Simulation summary

r2SCAN+rVV10 predicts that SnNaCsBr4 (P2_1/m) has a volume of 35.5 Å³ per atom.

r2SCAN predicts that SrGeAs2O8 (C2/m) has a volume of 13.1 Å³ per atom.

r2SCAN+rVV10 gives Sn3AgTe4 (I4/mmm) a volume of 29.4 Å³ per atom.

r2SCAN predicts that V12Si3As (Pmmm) has a volume of 12.9 Å³ per atom.

r2SCAN gives Sb3PoO9 (Cmcm) a volume of 13.1 Å³ per atom.

r2SCAN gives IrMg4 (I4/m) a volume of 17.8 Å³ per atom.

r2SCAN predicts that SrMg2Ir (Cmcm) has a volume of 24.2 Å³ per atom.

r2SCAN predicts that Ag (R-3m) has a volume of 17.3 Å³ per atom. In experiments on Ag (Fm-3m), the volume is 17.05 Å³/atom (293 K, diffraction).

r2SCAN predicts that PuOTe (P4/nmm) has a volume of 20.4 Å³ per atom.

r2SCAN+rVV10 gives LaSrAsS (R3m) a volume of 28.7 Å³ per atom.

r2SCAN gives PbCuHo (P6_3mc) a volume of 22.0 Å³ per atom.

r2SCAN gives InPtTa6 (Pm-3) a volume of 17.9 Å³ per atom.

r2SCAN gives PdPaPN (P4/nmm) a volume of 15.6 Å³ per atom.

r2SCAN gives Ga9Ru2Y3 (Immm) a volume of 17.6 Å³ per atom.

r2SCAN predicts that Hf8C5N3 (R-3m) has a volume of 12.2 Å³ per atom.

r2SCAN gives Al5TiZr6 (Immm) a volume of 19.4 Å³ per atom.

r2SCAN+rVV10 predicts that ErYCl3 (C2/m) has a volume of 25.0 Å³ per atom.

r2SCAN+rVV10 predicts that BaY5Bi6 (C2/m) has a volume of 33.1 Å³ per atom.

r2SCAN+rVV10 gives Ba6AsS2Br3 (C2/m) a volume of 34.9 Å³ per atom.

r2SCAN predicts that Mo3BaO10 (P2_1/c) has a volume of 13.9 Å³ per atom.

r2SCAN predicts that KSc3Cr2O8(OH)6 (R-3m) has a volume of 11.7 Å³ per atom.

r2SCAN+rVV10 predicts that Ba6As2PO (P21/c) has a volume of 34.2 Å³ per atom.

r2SCAN gives Pd2Mg3Sc3 (P-62m) a volume of 20.6 Å³ per atom.

r2SCAN gives Sn3Pt4Sr2Sb (P-4m2) a volume of 23.3 Å³ per atom.